{"formula": "orthorhombic Ge1 O4 Ti1", "sg": "Cmmm", "xc": "r²SCAN+U", "net magnetization [μ_B/atom]": 0.00}
{"formula": "hexagonal ordered Ta0.25Nb0.75N", "sg": "P63/mmc", "xc": "the RPA on the bulk modulus (on r²SCAN's orbitals)", "random phase approximation (RPA) bulk modulus B [GPa]": 338}
{"formula": "hexagonal calcium telluride (CaTe)", "sg": "P63/mmc", "xc": "r2SCAN meta-GGA", "modulus of elasticity in shear [GPa]": 26, "Young's modulus (Y) [GPa]": 63}
{"formula": "orthorhombic As3 Li3 Mg1 Mn4 Si1", "sg": "Pmm2", "xc": "r2SCAN meta-GGA", "volume per atom [Å3/atom]": 17.2}
{"formula": "orthorhombic calcium ruthenium oxide (CaRu2O5)", "sg": "Cmcm", "xc": "r2SCAN meta-GGA", "volume per atom [Å3/atom]": 11.7}
{"formula": "orthorhombic Cs1 Na2 P3 Rb2 Si1", "sg": "Cmce", "xc": "LAK", "volume per atom [Å3/atom]": 28.2}
{"formula": "orthorhombic LaTh2Os2Ga2 intermetallic", "sg": "Immm", "xc": "r2SCAN meta-GGA", "bulk modulus [GPa]": 104}
{"formula": "orthorhombic cesium iron oxide (CsFeO2)", "sg": "Ima2", "xc": "r²SCAN+U", "maximum local moment m_max [μ_B]": 3.67, "μ0M [T]": 0.00, "ferromagnetic stabilization energy relative to the lowest competing magnetic order [meV per magnetic atom]": -359, "observed": "CsFeO2 (Pbca): ordered moment 3.9 μB (for Fe, neutron powder diffraction)"}
{"formula": "monoclinic Au2 S4 Se1", "sg": "P21/m", "xc": "r2SCAN meta-GGA", "net magnetization [μ_B/atom]": 0.00}
{"formula": "orthorhombic V3MnNi8 intermetallic", "sg": "Fmmm", "xc": "r2SCAN meta-GGA", "modulus of elasticity in shear [GPa]": 92, "Young's modulus (Y) [GPa]": 240}
{"formula": "CoSi", "sg": "P21/c", "xc": "r2SCAN meta-GGA", "mass density [g/cm³]": 6.85, "formation energy with respect to competing phases [meV/atom]": 29, "crystal binding energy relative to isolated atoms [eV per atom]": 5.13, "DOS at EF [per eV per atom]": 0.10, "observed": "CoSi (P213): density 6.582 g/cm³ (X-ray)"}
{"formula": "monoclinic lithium magnesium nickel oxide (LiMg2NiO4)", "sg": "C2/m", "xc": "r²SCAN+U", "net magnetization [μ_B/atom]": 0.00}